- C49 TiSi2, uniaxially strained by +4.5% along [001]: DFT-PBEsol cell volume per atom 14.2 Å³/atom; vs experimental value: unstrained TiSi2 (Fddd): volume = 14.14 Å³/atom (diffraction)
- Y3CuIn2Al3 (space group P-62m): DFT-HSE06 cell volume per atom 21.8 Å³/atom
- PtZn2Si (space group P63/mmc): DFT-PBEsol cell volume per atom 14.9 Å³/atom
- CuC2As3 (space group Cmcm): HSE06+D3(BJ) cell volume per atom 15.0 Å³/atom
- ZrNb2N (space group P4/nmm, tetragonal): DFT-HSE06 cell volume per atom 15.2 Å³/atom
- Mg2AuCu (space group Fm-3m): r²SCAN-L cell volume per atom 16.4 Å³/atom
- Lu4Cu4O4SSe3 (space group P4mm, tetragonal): DFT-r2SCAN cell volume per atom 15.5 Å³/atom
- CsRbSnBrCl3I2 (space group C2, monoclinic): vdW-DF-C09 cell volume per atom 33.8 Å³/atom
- NbRuBi (space group F-43m): PET-MAD-S 1.6 (machine-learned potential) cell volume per atom 20.5 Å³/atom
- Ge2Si (space group I-4m2, tetragonal): PET-OMAD-S (machine-learned potential) cell volume per atom 21.7 Å³/atom
- Ca2Pb3O8 (space group C2/m), at 5 GPa: DFT-r2SCAN cell volume per atom 14.6 Å³/atom
- Ru2Ga3 (space group I4/mmm, tetragonal), uniaxially strained by -0.75% along [100]: r²SCAN+D3(BJ)-ATM+SOC cell volume per atom 13.6 Å³/atom
- V2GaC (space group P63/mmc), +2.4% uniaxial strain along [11-20]: DFT-r2SCAN cell volume per atom 11.9 Å³/atom
- Y3Au3Ag3AlGa2 (space group Imm2, orthorhombic): DFT-HSE06 cell volume per atom 19.7 Å³/atom
- ZrAuGa2 (space group P4/mmm), at 1.5 GPa: DFT-r2SCAN cell volume per atom 17.3 Å³/atom
- AuInS2 (space group R-3m, rhombohedral): WC cell volume per atom 23.9 Å³/atom